Calculations on Mg3BN3 (P63/mmc) (compare: mixture) with DFT (LDA) yield a V0 (LDA) of 11.99 Å^3/atom and an E_form calculated within the LDA of -1.075 eV/atom. As measured, it has a volume of 12.46 Å³/atom (diffraction).

Calculations on InAg₇Ba₈Te₈F₈ (I4̄m2, #119) with DFT-HSE06 yield a calculated Eg of 1.4 eV.

Calculations on MoVSe₂S₂ (P6̄m2, #187) with r2SCAN+rVV10 (remark: the magnetic order is undecided) yield a net magnetization of 0.2 Bohr magnetons per atom.

With r2SCAN+rVV10, we obtain for the NbBrCl₄ (103̄) surface (P1̄, #2) a surface formation energy of 0.1 J m-2.